Computed values

SnTe in Pnma, +5.4% shear deformation between [010] and [001]
functional: HSE06 hybrid DFT
calculated minimum direct energy gap: 0.909 eV
observed: unstrained SnTe (rock salt, Fm-3m): band gap = 0.18 eV

LaInOSe2 in Aem2
functional: r2SCAN+SOC
calculated electronic band gap: 1.0 eV

MoCoSi in Pnma
functional: DFT-LDA
DOS within ~0.4 eV of EF: 0.829 states/eV per atom

InBP2 in P-4m2
functional: DFT (PBEsol)
DOS within ~0.2 eV of EF: 0.025 states/eV per atom

Ru2Zr3Si4 in C2/m
functional: PET-OMat-S (machine-learned potential)
K0: 155 GPa

VNbTaO6 in Cm, moments aligned in the same direction
functional: HSE06 hybrid DFT
calculated electronic band gap: 1.6 eV

PtReS3Se in P3m1
functional: rVV10
calculated electronic band gap: 0.0 eV

Al3NiCuPt3 in I4mm, (100) biaxial strain, ε = +1%
functional: r2SCAN meta-GGA
atomic volume: 14 Å^3/atom